| Crystal | Symmetry | Case | Method | Result | experimental value |
|---|---|---|---|---|---|
| Na2O6TeZn2 | No. 20 | - | DFT-r2SCAN | calculated Eg (direct) 2.81 eV | - |
| InRbScSe3 | No. 12 | - | DFT-r2SCAN | calculated Eg (direct) 1.95 eV | - |
| BaPtTe | P213 | - | DFT-HSE06 | calculated Eg (direct) 0.94 eV | - |
| AgF5Li3 | No. 167 | - | DFT-r2SCAN | calculated Eg (direct) 1.00 eV | - |
| NaClO4·H2O | No. 33 | - | r²SCAN+rVV10 | calculated Eg (direct) 6.39 eV | - |
| LiMnP | No. 129 | - | HSE06+D3 | calculated Eg (direct) 1.85 eV; theoretical density 3.21 g/cm3 | density 3.05 g/cm³ (LiMnP type, measured density) |
| lithium pertechnetate | No. 13 | spin polarization neglected | DFT-r2SCAN | calculated Eg (direct) 2.09 eV | - |
| AuClHgS | No. 11 | - | DFT-HSE06 | calculated Eg (direct) 3.83 eV | - |
| EuHfO3 | Pnma | - | DFT-r2SCAN | calculated Eg (direct) 0.72 eV | - |
| Ba3Lu4O9 | No. 155 | - | DFT-r2SCAN | calculated Eg (direct) 3.60 eV | Ba3Lu4O9 (R3): band gap 5.64 eV (powder, diffuse reflectance) |
| AlHTe | Pca21 | - | DFT-HSE06 | calculated Eg (direct) 3.92 eV; theoretical density 3.16 g/cm3; decomposition energy (negative if stable) 31 meV/atom | - |
| AsBaLi2SbZn | No. 12 | - | DFT-PBE | calculated Eg (direct) 0.41 eV | - |
| beryllium tungstate | No. 216 | - | DFT-HSE06 | calculated Eg (direct) 6.62 eV | - |
| iron(II) oxide | No. 15 | - | r²SCANh | calculated Eg (direct) 1.80 eV; theoretical density 5.95 g/cm3 | FeO (wüstite, Fm-3m): density 5.7 g/cm³ |
| Cs2LiAl3F12 | R-3m | - | r²SCAN0 | calculated Eg (direct) 11.19 eV; theoretical density 4.01 g/cm3; decomposition energy (negative if stable) -25 meV/atom | - |
| CsSbZn | No. 194 | - | DFT-HSE06 | calculated Eg (direct) 1.14 eV | - |